Simulation summary

Task: estimate the HSE06+D3 result for ICl3 (P212121).
Answer: atomic volume 30.2 Å³/atom
In experiments on ICl3 (P-1), the volume is 30.47 Å³/atom (diffraction).

Task: estimate the HSE06 hybrid DFT result for CaZn2Ti2Ta2O12 (P-1).
Answer: atomic volume 12.2 Å³/atom

Q: What does r²SCAN+rVV10 give for (NO)(PF6) (P212121)?
A: The atomic volume is 11.7 Å³/atom.

Task: estimate the r2SCAN meta-GGA result for the lanthanum aluminum nitride LaAl3N4 (P3121).
Answer: atomic volume 12.3 Å³/atom

Task: estimate the r2SCAN meta-GGA result for RhAsTe (P213).
Answer: atomic volume 19.9 Å³/atom

Q: What does r2SCAN meta-GGA give for ordered K0.5Na0.5AlTe2 (P4/mcc)?
A: The atomic volume is 31.0 Å³/atom.

Task: estimate the r2SCAN meta-GGA result for Cd4OS3 (Pmn21).
Answer: atomic volume 22.7 Å³/atom

Task: estimate the r2SCAN meta-GGA result for Sr2PaP3 (C2/m).
Answer: atomic volume 26.9 Å³/atom

Task: estimate the r²SCAN+rVV10 result for Ca2PbGeTe4 (Pm).
Answer: atomic volume 31.5 Å³/atom

Task: estimate the r²SCAN+U result for the potassium iron oxide K2FeO4 (Pnma).
Answer: atomic volume 16.2 Å³/atom

Task: estimate the r²SCAN0 result for Rb3Ba2W2O8(AsO4) (P-1).
Answer: atomic volume 20.9 Å³/atom

Q: What does r²SCAN+rVV10 give for the zinc indium tin phosphide ZnIn2SnP4 (P-42m)?
A: The atomic volume is 23.9 Å³/atom.

Q: What does HSE06 hybrid DFT give for BeTa2SiO8 (I-4m2)?
A: The atomic volume is 9.8 Å³/atom.

Q: What does r2SCAN meta-GGA give for the calcium zinc gallium phosphide CaZn2Ga2P4 (R-3m)?
A: The atomic volume is 20.1 Å³/atom.

Q: What does r2SCAN meta-GGA give for the V-Mn-Co-Al compound V2Mn5Co2Al3 (I-4m2)?
A: The atomic volume is 12.7 Å³/atom.

Task: estimate the r2SCAN meta-GGA result for the manganese germanide Mn2Ge (P-3m1).
Answer: atomic volume 14.8 Å³/atom

Q: What does r²SCAN+rVV10 give for Li2BeGe (F-43m)?
A: The atomic volume is 12.1 Å³/atom.

Q: What does r²SCAN+U give for Mn5Ge3O12 (I41/a)?
A: The atomic volume is 11.1 Å³/atom.

Q: What does r2SCAN meta-GGA give for Be2NiSiSe4 (I-4)?
A: The atomic volume is 18.3 Å³/atom.

Task: estimate the vdW-DF3-opt2 result for Li2InGa2Ge2P (P3m1).
Answer: atomic volume 19.8 Å³/atom

Task: estimate the HSE06+D3 result for SOF2 (Pmn21).
Answer: atomic volume 17.3 Å³/atom

Q: What does r2SCAN meta-GGA give for KAgZn2As2Se6 (I222)?
A: The atomic volume is 26.2 Å³/atom.

Q: What does r²SCAN+rVV10 give for the gold chloride AuCl (F-43m)?
A: The atomic volume is 25.7 Å³/atom.

Q: What does r2SCAN meta-GGA give for the lanthanum beryllium oxide La2BeO4 (P21/c)?
A: The atomic volume is 12.7 Å³/atom.

Task: estimate the rev-vdW-DF2 result for the zinc hydride ZnH2 (Cmce).
Answer: atomic volume 11.2 Å³/atom

Task: estimate the r²SCAN+D4 result for PtTe (R-3m).
Answer: atomic volume 24.4 Å³/atom
Measurements on PtTe (R-3m) find a volume of 22.65 Å³/atom (diffraction).

Task: estimate the r2SCAN meta-GGA result for Cd3Ga2As2Se2S (Pmn21).
Answer: atomic volume 25.5 Å³/atom

Task: estimate the r2SCAN meta-GGA result for the lithium beryllium zinc arsenide Li3Be2ZnAs3 (P3m1).
Answer: atomic volume 15.3 Å³/atom

Q: What does r²SCAN+rVV10 give for BaSn2Te2Se (I4/mmm)?
A: The atomic volume is 33.5 Å³/atom.

Q: What does r²SCAN+rVV10 give for the lead hafnium sulfide PbHfS3 (R3c)?
A: The atomic volume is 23.6 Å³/atom.
Measurements on PbHfS3 (Pnma) find a volume of 23.40 Å³/atom (diffraction).

Q: What does r²SCAN+rVV10 give for the sodium dysprosium sulfide NaDyS2 (R-3m)?
A: The atomic volume is 22.2 Å³/atom.

Q: What does HSEsol give for SiC (Pbam)?
A: The atomic volume is 10.4 Å³/atom.
Measurements on SiC (24-layer polytype, R3m) find a volume of 10.37 Å³/atom (diffraction).